rev-vdW-DF2 predicts that neutral Mo on the Te site (next to 3 Mo) in ordered W0.5Mo0.5SeTe (space group #156) (24 atoms per supercell) has a net spin moment of the cell of 2.001 μB and a largest spin moment on one atom of 1.252 μB.
LDA predicts that body-centered tetragonal indium metal has a volume of 24.1 Å³ per atom. Measurements on it find a volume of 26.14 Å³/atom (diffraction).
GGA-PBEsol gives a (100)-oriented NaGeNO surface (space group #29) (t_film = 11.2 Å) an ionization energy of 5.58 eV.
GGA-PBEsol predicts that Ag substituting for Mn (next to 4 Fe and 4 Mn) in Mn3Fe3Co2 (space group P-4m2) (1 in 12) (remark: doubtful) has a lattice constant a of 3.995 Å, a lattice constant c of 5.648 Å, a mean distance from the doped site to its 8 nearest neighbours of 2.530 Å and a change in volume per atom of 2.679 %.
r²SCAN+rVV10 predicts that a (100)-oriented YPd2Sb2 surface (space group #129) (t_film = 6.7 Å) (remark: doubtful: it includes the strain energy of another functional's geometry) has a surface energy of 0.95 J/m².
LAK predicts that BaPCl (space group #9) has a hole mass (harmonic mean over directions) of 1.240 m_e.
GGA-PBEsol gives the neutral Te self-interstitial in PtTe (space group #166) (28-atom simulation cell, +1% equibiaxial strain parallel to (0001)) a largest shift of a host atom of 2.175 Å.
GGA-PBE gives NiIr (space group #123) a volume of 12.7 Å³ per atom.
LDA gives Zn substituting for Al (site 2 of 3) in D023 ZrAl3 (space group I4/mmm) (3.33% Zn) a density of states within about 0.4 eV of the Fermi level of 0.280 states/eV per atom.
GGA-PBEsol predicts that ordered Al0.5In0.5Sb (space group #123) has a volume of 25.4 Å³ per atom.
LDA gives neutral Si on the N site (next to 4 Hf) in Hf5SiN8 (space group #216) (28 atoms per supercell, pure elements as reference) (remark: doubtful: it includes the strain energy of another functional's geometry) a formation energy of 4.59 eV.
r²SCAN predicts that a neutral missing Si atom (next to 4 Ge) in ordered Ge0.375Si0.625 (space group #38) (32 atoms per supercell) has a mean outward shift of the defect site's first shell of neighbours of -0.173 Å and a largest shift of a host atom of 0.209 Å.